Simulation summary

As measured, CuAlS2 (I-42d) has a = 5.323, c = 10.44 Å (chalcopyrite, 298 K). We ran vdW-DF3-opt2 on chalcopyrite CuAlS2 and found that its lattice constant a is 5.302 Å and its cell parameter along the c axis is 10.501 Å.
When cubic vacancy-ordered double perovskite Rb2TeI6 is calculated with r2SCAN+rVV10, the lattice constant a is 11.579 Å.
As measured, MgB2 (P6/mmm) has a = 3.083, c = 3.521 Å. We ran B3LYP on AlB2-type MgB2 and found that its lattice constant a is 3.077 Å and its cell parameter along the c axis is 3.514 Å.
We ran r2SCAN+D3 on MnSiO3 clinopyroxene (remark: D3 may have made this false) and found that its lattice constant a is 9.564 Å, its lattice parameter b is 9.177 Å, its cell parameter along the c axis is 5.276 Å and its interaxial angle β is 103.05 °.
As measured, CsTbCdSe3 (Cmcm) has a = 4.261, b = 15.832, c = 11.11 Å (153 K, diffraction, on the paper's own axes). We ran vdW-DF2 on CsTbCdSe3 (Cmcm) and found that its lattice constant a is 4.421 Å, its lattice parameter b is 16.355 Å and its cell parameter along the c axis is 11.511 Å.
As measured, MnMoO4 (C2/m) has a = 10.469, b = 9.516, c = 7.143 Å (single crystal, single-crystal X-ray diffraction, on the paper's own axes). We ran AM05 on α-MnMoO4 and found that its lattice constant a is 10.417 Å, its lattice parameter b is 9.429 Å, its cell parameter along the c axis is 7.108 Å and its interaxial angle β is 106.69 °.
As measured, Sr2YbNbO6 (P21/c) has a = 5.79, b = 5.817 Å (295 K, neutron powder diffraction, on the paper's own axes). When double perovskite Sr2YbNbO6 is calculated with r2SCAN+D3, the lattice constant a is 5.770 Å, the lattice parameter b is 5.815 Å, the cell parameter along the c axis is 9.982 Å and the interaxial angle β is 125.10 °.
Experiment gives Cu2CdSiS4 (Pmn21) a = 7.609, b = 6.481, c = 6.249 Å (single crystal, 296 K, single-crystal XRD, on the paper's own axes). When wurtz-stannite Cu2CdSiS4 is calculated with BEEF-vdW, the lattice constant a is 7.713 Å, the lattice parameter b is 6.553 Å and the cell parameter along the c axis is 6.338 Å.
When YH2 (Fm-3m) is measured, a = 5.203 Å (powder, minor phase in hydrogen-cycled Mg-Ni-Cu-Y alloy, XRD full-pattern fit). When delta-YH2 is calculated with optB86b-vdW, the lattice constant a is 5.193 Å.
When YbP (Fm-3m) is measured, a = 5.554 Å (NaCl type). We ran r2SCAN+D4 on rock-salt YbP and found that its lattice constant a is 5.588 Å.
When Ba2TiO4 (P2_1/c, No. 14) is calculated with r2SCAN+rVV10, the lattice constant a is 6.100 Å, the lattice parameter b is 7.652 Å, the cell parameter along the c axis is 11.813 Å and the interaxial angle β is 117.50 °.
In the lab, LiYF4 (I41/a) shows a = 5.168, c = 10.736 Å (scheelite, single crystal). When LiYF4 (I4_1/a, No. 88) is calculated with r2SCAN+D4, the lattice constant a is 5.146 Å and the cell parameter along the c axis is 10.715 Å.
As measured, BaZrS3 (Pnma) has a = 7.06, b = 9.981, c = 7.025 Å (on the paper's own axes). We ran B3LYP on perovskite BaZrS3 and found that its lattice constant a is 7.220 Å, its lattice parameter b is 10.117 Å and its cell parameter along the c axis is 7.104 Å.
In the lab, CsGeI3 (R3m) shows a = 8.358, c = 10.61 Å (293 K, diffraction). We ran GGA-PBEsol on CsGeI3 (R3m) and found that its lattice constant a is 8.257 Å and its cell parameter along the c axis is 10.292 Å.
When PdGa (P213) is measured, a = 4.89 Å (FeSi type). When FeSi-type PdGa is calculated with AM05, the lattice constant a is 4.873 Å.
Experimentally, Ti3AlC2 (P63/mmc) has a = 3.08 Å (powder XRD). We ran PBE0 on Ti3AlC2 MAX phase and found that its lattice constant a is 3.055 Å and its cell parameter along the c axis is 18.502 Å.